Simulation summary

PBEsol run on intermetallic YCo2Mg3 [#191] finished: lowest Γ-point phonon frequency excluding acoustic modes (imaginary reported as negative) = 63.52 cm⁻¹
LDA+SOC run on intermetallic CaAu4In2 [#139] finished: density of electronic states g(E) within roughly 0.2 eV on either side of the Fermi level = 0.298 states/eV per atom
SG4 run on Pb2AlGaSn2H2 [P3m1] (remark: doubtful: it includes the strain energy of another functional's geometry) finished: enthalpy of formation = 0.18 eV atom⁻¹
SCAN+rVV10 run on YAgTeSe [#10] finished: enthalpy of formation = -1.18 eV atom⁻¹
SevenNet-0 (machine-learned potential) run on intermetallic TaNb2Ni2Al7 [#8] finished: enthalpy of formation = -0.36 eV atom⁻¹
PBEsol run on aluminum sulfide Al2S3 [#109] finished: B_0 = 31 GPa
r²SCAN run on scandium silver arsenide ScAg5As [#123] finished: density of electronic states g(E) within roughly 0.2 eV on either side of the Fermi level = 0.503 states/eV per atom
LDA run on intermetallic NbPt3 [#221], uniaxial strain ∥ [001]: +0.75% finished: density of electronic states g(E) within roughly 0.2 eV on either side of the Fermi level = 1.372 states/eV per atom, average band velocity magnitude at E_F = 2.494 10⁵ m/s
PET-OMAD-S (machine-learned potential) run on lead cadmium sulfide PbCd2S3 [#15] finished: lowest Γ-point phonon frequency excluding acoustic modes (imaginary reported as negative) = 49.21 cm⁻¹
AM05 run on intermetallic Ba3Mg3In2Ga [#189], +3% biaxial strain parallel to (11-20), zero out-of-plane strain finished: density of electronic states g(E) within roughly 0.2 eV on either side of the Fermi level = 0.989 states/eV per atom
r²SCAN run on Mg2Hf2SbAs [Cmcm], +1% biaxial strain in the (001) plane finished: lattice parameter a = 6.051 Å, lattice parameter b = 14.57 Å, lattice parameter c = 5.964 Å, mass per unit volume = 7.609 g/cm3, mean NN distance = 2.850 Å, minimum first-shell coordination distance d_min of Mg = 2.825 Å
PBEsol run on BaEuAg2Cu2Ge4 [#21], uniaxial strain ∥ [001]: +2% finished: largest Ge–ligand distance in the first coordination shell = 2.586 Å, mean transverse strain ε_trans = -0.619 %
PBE0 run on tin platinum sulfide SnPt3S8 [#12], -2.4% equibiaxial strain in (100) finished: computed band gap = 2.48 eV
HSE06 run on hexagonal ZnS, +1.5% equibiaxial strain in (11-20) finished: computed E_g^dir = 3.197 eV; vs measured: unstrained ZnS (2H, P63mc): band gap = 3.91 eV (2 K, gap at Gamma)
mBEEF run on intermetallic AgCuCd4 [#12] finished: density of electronic states g(E) within roughly 0.2 eV on either side of the Fermi level = 0.204 states/eV per atom
rVV10 run on C4H2N2O4 [P21/c], at 6 GPa finished: V/N = 8.4 Å3/atom; vs measured: C4H2N2O4 (P21/c) at ambient pressure: volume = 10.12 Å³/atom (293 K, diffraction)
HSE06 run on rhombohedral BaBiO3, uniaxial strain ∥ [0001]: -1% finished: computed E_g^dir = 2.066 eV, total energy per atom referenced to zero strain = 0.826 meV/atom, σ (uniaxial, tension positive) = -1.359 GPa
PBEsol run on intermetallic Nb5Mo [#164] finished: lowest Γ-point phonon frequency excluding acoustic modes (imaginary reported as negative) = 144.5 cm⁻¹
rSCAN run on intermetallic Co5Al4 [#139] finished: computed band gap = 0.00 eV
r²SCAN run on tin lead germanide SnPbGe2 [#9] finished: enthalpy of formation = 0.15 eV atom⁻¹
PBEsol run on KNa2Pb2Cl8 [P-1] finished: enthalpy of formation = -1.37 eV atom⁻¹
HSE06 run on lead platinum nitride PbPtN [#131] finished: computed band gap = 0.00 eV
r²SCAN run on chromium silver mercury selenide Cr4AgHgSe8 [#216] finished: mass per unit volume = 6.132 g/cm3, mean NN distance = 2.547 Å, lattice parameter a = 10.75 Å, ⟨d_NN⟩ (Hg site, 4-fold coordination) = 2.615 Å
r²SCAN run on HfZrNb2Ga2 [P4/mmm] finished: V/N = 18.6 Å3/atom